compound & space group & case & theory & remark & result & lab value \\
\hline
trigonal SnTiS4 & P-3m1, no. 164 & - & AM05 & - & calculated E_gap 0.21 eV & - \\
monoclinic TaW3Ag & Cm, no. 8 & +1% uniaxial strain along [001] & DFT-PBEsol & doubtful: the average over energy may be far from the value at the Fermi level itself, and can even change the other way & D(E) averaged from about 0.2 eV below to about 0.2 eV above EF 0.635 states/eV per atom & - \\
rhombohedral Li2TiTeO6 & R3, no. 146 & - & DFT-HSE06 & - & calculated E_gap 3.97 eV & Li2TiTeO6 (Pnn2): band gap 3.67 eV \\
orthorhombic WPO5 & Pnma, no. 62 & +2% uniaxial strain along [010] & PET-OMAD-S (machine-learned potential) & - & average volume per atom 14.3 Å^3/atom & unstrained WPO5 (Pna21): volume 13.67 Å³/atom (diffraction) \\
AlPb2NbO6 & I4mm & Amm2 order with 100% unlike pairs & SevenNet-0+D3(BJ) (machine-learned potential) & - & E_form -2.19 eV atom⁻¹ & - \\
MnP-type NiSi & - & -2% biaxial strain in the (001) plane & rSCAN & - & calculated E_gap 0.00 eV & unstrained NiSi (Pnma): band gap 0 eV (a metal, no gap) \\
orthorhombic Y2AlN3 & Immm, no. 71 & - & DFT-PBEsol & - & Hill-averaged shear modulus GH 101.5 GPa; polycrystalline Young's modulus (Hill) 256.2 GPa; VRH Poisson's ratio 0.262; vL (polycrystal) 7.600 km/s; speed of sound (shear waves, polycrystal) 4.314 km/s & - \\
monoclinic Sc2InN3 & C2/m, no. 12 & - & DFT-PBE & - & crystal density 5.672 g/cm³; mean nearest-neighbour distance 2.257 angstrom; a-axis length 16.78 angstrom; cell parameter along the b axis 3.253 angstrom; unit cell dimension c 5.596 angstrom; conventional unit-cell parameter β 108.9 deg & - \\
theta-Al2O3 & C2/m & +1.6% uniaxial strain along [010] & rigid-ion Morse (force field) & - & ΔE vs. the undeformed cell 2.128 meV per atom; σ_uniaxial (tensile > 0) 4.648 GPa & - \\
monoclinic TiSn3Se8 & C2/m, no. 12 & - & r²SCAN+D3(BJ) & - & average volume per atom 25.3 Å^3/atom & - \\
tetragonal LaYGa2O6 & I-42m, no. 121 & - & DFT-PBEsol & - & E_form -2.73 eV atom⁻¹ & - \\
Mg3GeO4 & Cm & - & DFT (LDA) & - & average volume per atom 10.5 Å^3/atom & - \\
monoclinic SiGe5N8 & Cc, no. 9 & - & DFT-PBE & - & effective mass of electrons 0.31 m₀ & - \\
orthorhombic Hf4CN3 & Cmmm, no. 65 & +3% uniaxial strain along [100] & DFT-PBEsol & - & maximum distance from Hf to its first-shell neighbors 2.304 angstrom; ⟨ε⊥⟩ -0.695 % & - \\
orthorhombic IrWO5 & Amm2, no. 38 & +0.8% biaxial strain in the (001) plane & DFT-r2SCAN & - & D(E) averaged from about 0.2 eV below to about 0.2 eV above EF 0.249 states/eV per atom; ΔE vs. the undeformed cell 2.916 meV per atom; mean in-plane stress (negative in compression) 4.724 GPa & - \\
trigonal Ge2SbGaTe5 & P3m1, no. 156 & - & DFT-PBEsol & doubtful: it includes the strain energy of another functional's geometry & E_form -0.13 eV atom⁻¹ & - \\